First-principles data

YSI (space group Pmmn, no. 59); r2SCAN+rVV10 shifted to the HSE06 gap; real part of the refractive index for E ∥ a at 589 nm 2.33; refractive index n along [010] at λ = 589 nm 2.25; nc(589 nm) 2.22
Ca3Cr2Si4O14 (space group C2/c, no. 15); r2SCAN+U shifted to the HSE06 gap; n (λ = 589 nm, E at 17° to a) 1.75; refractive index n along [010] at λ = 589 nm 1.76; n (λ = 589 nm, E at 17° to c) 1.79
LiBaNpO5 (space group C2/c, no. 15); r2SCAN shifted to the HSE06 gap; n (λ = 589 nm, E at 23° to c) 2.02; refractive index n along [010] at λ = 589 nm 2.06; n (λ = 589 nm, E at 46° to a) 2.09
SrHoCuS3 (space group Cmcm, no. 63); r2SCAN shifted to the HSE06 gap; real part of the refractive index for E ∥ a at 589 nm 2.58; refractive index n along [010] at λ = 589 nm 2.49; nc(589 nm) 2.57
NaTl4Cl5 (space group C2/m, no. 12); r2SCAN+rVV10 shifted to the HSE06 gap; refractive index n along [010] at λ = 589 nm 2.11; n (λ = 589 nm, E at 48° to c) 2.12; n (λ = 589 nm, E at 17° to a) 2.14
aragonite CaCO3 (space group Pnma, no. 62); r2SCAN shifted to the HSE06 gap; real part of the refractive index for E ∥ a at 589 nm 1.56; refractive index n along [010] at λ = 589 nm 1.74; nc(589 nm) 1.74 [expt.: refractive index = 1.632 (aragonite, at 589 nm, mean over directions), refractive index = 1.63 (aragonite, at 589 nm, single value)]
KIn(CO3)2 (space group R-3); r2SCAN shifted to the HSE06 gap; real part of the refractive index at 589 nm with the electric field perpendicular to c 1.69; nc(589 nm) 1.51
orthorhombic LaBO3; r2SCAN shifted to the HSE06 gap; real part of the refractive index for E ∥ a at 589 nm 1.80; refractive index n along [010] at λ = 589 nm 1.87; nc(589 nm) 1.88 [expt.: refractive index = 1.8 (powder, at 589 nm, least principal value, grain immersion in white light)]
Li3TaO4 (space group Pmn21, no. 31); r2SCAN shifted to the HSE06 gap; real part of the refractive index for E ∥ a at 589 nm 1.79; refractive index n along [010] at λ = 589 nm 1.80; nc(589 nm) 1.80
CsScSnI6 (space group P312, no. 149); r2SCAN+rVV10 shifted to the HSE06 gap; real part of the refractive index at 589 nm with the electric field perpendicular to c 2.31; nc(589 nm) 2.10
KAg2VCl6 (space group R3); r2SCAN+U+rVV10 shifted to the HSE06 gap; real part of the refractive index at 589 nm with the electric field perpendicular to c 1.98; nc(589 nm) 1.91
Tl2SeCl2F4 (space group I4/mmm, no. 139); r2SCAN shifted to the HSE06 gap; real part of the refractive index at 589 nm with the electric field perpendicular to c 1.97; nc(589 nm) 2.43
Mn2O(PO4) (space group P-1, no. 2); r2SCAN+U shifted to the HSE06 gap; n (λ = 589 nm, E at 16° to c) 1.80; n (λ = 589 nm, E at 19° to a) 2.36; n(589 nm) at 33° from the b axis 2.64
MgNi2WO6 (space group R3, no. 146); r2SCAN+U shifted to the HSE06 gap; real part of the refractive index at 589 nm with the electric field perpendicular to c 2.25; nc(589 nm) 2.24
CoMoO4Cl (space group P4/nmm, no. 129); r2SCAN+U+rVV10 shifted to the HSE06 gap; real part of the refractive index at 589 nm with the electric field perpendicular to c 2.20; nc(589 nm) 2.36
RbNaTcF6 (space group P-31c, no. 163); r2SCAN shifted to the HSE06 gap; real part of the refractive index at 589 nm with the electric field perpendicular to c 1.45; nc(589 nm) 1.44